V₄Fe (space group I4/m), at p = 6 GPa by PBEsol+DMFT → largest long-lived d-shell local moment in the paramagnetic state 0.124 μB, largest instantaneous d-electron local moment 1.861 μB, mass enhancement factor 1.259
WPd₆Zn (space group P4/mmm) by SCAN (remark: doubtful: it includes the strain energy of another functional's geometry) → heat of formation -0.22 eV/atom
LaYGaAl (space group Amm2) by PBEsol → ν_VRH 0.289, isotropic aggregate VP 4.231 km s⁻¹, polycrystalline transverse sound velocity 2.304 km s⁻¹, θD^el 258.9 K
Y₂SiTe (space group P4/mmm) by r2SCAN → mean atomic volume 27.3 Å³/atom
Nb2MoPt (space group Fm-3m) by LDA → heat of formation -0.21 eV/atom
TaNbWC₂ (space group P2/m) by mBEEF → DOS within ~0.4 eV of EF 0.447 states/eV per atom
OsGaTl (space group I4mm) by PBEsol → mean atomic volume 17.4 Å³/atom
MgLa₃O (space group Pm-3m) by PBEsol (remark: without LO-TO splitting) → highest-frequency Γ mode without LO–TO splitting 341 1/cm
CaAuLiGe₂ (space group I-4m2) by PET-OMat-S (machine-learned potential) (remark: without LO-TO splitting) → highest-frequency Γ mode without LO–TO splitting 351 1/cm
KNa₂TlCl₄ (space group P2/m) by PBEsol → static dielectric constant κ 8.9
NaTbO2 (space group I41/amd) by PBEsol → wavenumber of the lowest-lying optical phonon at the Brillouin zone centre (negative if imaginary) 78.33 1/cm
CsLuS₂ (space group P6₃/mmc) by r2SCAN+D3(BJ)-ATM → static dielectric constant κ 11.2
SrIr₃B₂ (space group P6/mmm) by PBEsol → mean atomic volume 13.5 Å³/atom
Mo6RhAg (space group Pm-3) by HSE06 → DOS within ~0.2 eV of EF 0.759 states/eV per atom
Sr₂CaSnO (space group P4/mmm) by PBEsol (remark: doubtful: the cell and its end members may not have kept one structure) → enthalpy of mixing ΔH_mix from the Pm-3m end members Ca₃SnO and Sr₃SnO 19.71 meV per atom
CsKRb₂Ag₄Te₄ (space group I4mm) by r2SCAN (remark: without LO-TO splitting) → highest-frequency Γ mode without LO–TO splitting 128 1/cm
V₂Pd₅Pt (space group I4/mmm) by rev-vdW-DF2 → total magnetic moment per atom 0.30 μ_B/atom
WTlOBr4 (space group C2/m), +0.8% biaxial strain in the (100) plane by rVV10 → mean atomic volume 26.8 Å³/atom
Mn₂CoZn (space group P4mm), under biaxial strain of +1.5% in the (100) plane by PBEsol (remark: doubtful) → DOS within ~0.2 eV of EF 0.929 states/eV per atom, mean Fermi velocity ⟨vF⟩ 1.489 10⁵ m/s, spin polarization near the Fermi level 62.36 %, highest spin moment of any atom 2.265 μB, E(ε) − E(0) 2.781 meV per atom, average in-plane stress (σxx + σyy)/2 (tensile > 0) 2.551 GPa
Cd₂HgS₂Se (space group P1) by r2SCAN+D3(BJ) → heat of formation -0.57 eV/atom
La₂IBr₅ (space group Cm) by r2SCAN+D3(BJ) → harmonic mean of the directional hole effective masses 0.840 m₀, largest normal-mode wavenumber at the simulation cell's Brillouin-zone center 165.4 1/cm, enthalpy of mixing ΔH_mix from the Cmcm end members LaI₃ and LaBr₃ 8.189 meV per atom
HfWSn (space group I4/mmm) by rev-vdW-DF2 → DOS within ~0.2 eV of EF 0.587 states/eV per atom
WP2 (space group Cmc21), -1% biaxial strain in the (100) plane by HSEsol+SOC → calculated Eg 0.00 eV; vs experimental value: unstrained WP2 (Cmc21): band gap = 0 eV (a metal, no gap)
NaIrS₂ (space group P-3m1) by DD-r2SCANH → calculated Eg 2.07 eV
Ba₂Sc₂O₅ (space group P4/mmm) by B3LYP → calculated Eg 3.36 eV
K₂Bi₂O₅ (space group P1) by EV93 (remark: doubtful) → harmonic mean of the directional hole effective masses 3.993 m₀
Mg2MoWSe8 (space group C2) by optB88-vdW (remark: doubtful: it includes the strain energy of another functional's geometry) → heat of formation -0.50 eV/atom
Zr2Co2Ag (space group Immm), +0.75% biaxial strain in the (001) plane by r2SCAN → mean atomic volume 16.7 Å³/atom
C54 titanium disilicide, under biaxial strain of +0.8% in the (100) plane by r2SCAN → bulk resistivity at room temperature 11.9 μΩ·cm; vs experimental value: unstrained TiSi2 (Fddd): resistivity = 17 μΩ cm
Na₃MnH₆ (space group R-3) by B3PW91 → highest spin moment of any atom 2.104 μB
B₂PSb (space group I-42d) by r2SCAN → modulus of rigidity (Hill average) 126.6 GPa, aggregate Young's modulus Y (VRH) 289.2 GPa, elastic stiffness constant C11 272.2 GPa, elastic stiffness constant C12 62.74 GPa, elastic stiffness constant C13 69.82 GPa
Sc₂IrPd (space group Cmmm) by r2SCAN → DOS within ~0.4 eV of EF 0.513 states/eV per atom